DFT results

MACE-MPA-0 (machine-learned potential) run on HfTa2NbN4 (space group P2/m) finished: bulk modulus = 320 GPa
MACE-MPA-0 (machine-learned potential) run on trigonal RuPtNiSi6 (space group P3m1) finished: bulk modulus = 157 GPa
MACE-MPA-0 (machine-learned potential) run on orthorhombic BaCa2Bi2 (space group Cmc21) finished: bulk modulus = 28 GPa
PBEsol run on orthorhombic ordered Ge0.25Si0.75 (space group Fmm2) finished: bulk modulus = 77 GPa
Stillinger-Weber (force field) run on trigonal Cd3S2Se (space group P3m1), pressurized to 3 GPa finished: bulk modulus = 67 GPa
PBE run on trigonal Y2InN3 (space group P-3m1) finished: bulk modulus = 157 GPa
MACE-MPA-0 (machine-learned potential) run on monoclinic Nb3MoSi4 (space group Pm) finished: bulk modulus = 193 GPa
PET-MAD-S 1.6 (machine-learned potential) run on MoP (space group I41md) finished: bulk modulus = 193 GPa [experiment: MoP (WC-type hexagonal, P-6m2): bulk modulus 213 GPa (powder, 300 K, high-pressure synchrotron XRD)]
r2SCAN run on β′-AgZn (space group Pm-3m) finished: bulk modulus = 109 GPa
r²SCAN+rVV10 run on rhombohedral ordered GeS0.5Se0.5 (space group R-3m) finished: bulk modulus = 68 GPa
PET-OMat-S (machine-learned potential) run on In2GaAlSb4 (space group P1) finished: bulk modulus = 40 GPa
EAM (force field) run on CoNi2Cu4 (space group Imm2) finished: bulk modulus = 138 GPa
PBEsol run on cubic CsGeBr3 (space group Pm-3m) finished: bulk modulus = 27 GPa
LDA run on zinc-blende SiGe (space group F-43m) finished: bulk modulus = 86 GPa
optB88-vdW run on rock-salt HfC (space group Fm-3m) finished: bulk modulus = 243 GPa [experiment: bulk modulus 241 GPa (298 K)]
MACE-MPA-0 (machine-learned potential) run on hexagonal Pd3Pt3GeSi2 (space group P-6) finished: bulk modulus = 184 GPa